DFT results

HSE06 gives CdZnIn4O8 (space group R3m) (-0.8% biaxial strain in the (0001) plane) (remark: without LO-TO splitting) an ω_max(Γ) of 652 cm^-1.

r2SCAN predicts that PbSnSeS (space group Pmm2) ((100)-plane biaxial strain: +1%) (remark: without LO-TO splitting) has an ω_max(Γ) of 208 cm^-1.

MACE-MPA-0 (machine-learned potential) gives Zr₃Zn₂In (space group P4/mmm) (remark: without LO-TO splitting) an ω_max(Γ) of 176 cm^-1.

r2SCAN predicts that CuTlTe₂ (space group I-42d) (-1.5% (001) biaxial strain, out-of-plane dimension fixed) (remark: without LO-TO splitting) has an ω_max(Γ) of 182 cm^-1.

PET-OMat-S (machine-learned potential) predicts that Tl₂PbCl₆ (space group P-3m1) (remark: without LO-TO splitting) has an ω_max(Γ) of 249 cm^-1.

Experimentally, PtSb2 (Pa-3) has a highest zone-centre phonon of 202 cm⁻¹ (single crystal, 295 K, far-infrared reflectivity). rev-vdW-DF2 predicts that PtSb2 (space group Fm-3m) (remark: without LO-TO splitting) has an ω_max(Γ) of 136 cm^-1.

r2SCAN+D3(BJ) gives VWS₄ (space group Amm2) (remark: without LO-TO splitting) an ω_max(Γ) of 449 cm^-1.

PET-OMat-S (machine-learned potential) predicts that RuCuBi₂O₆ (space group R3) (under 2 GPa pressure) (remark: not the ground state; without LO-TO splitting) has an ω_max(Γ) of 576 cm^-1.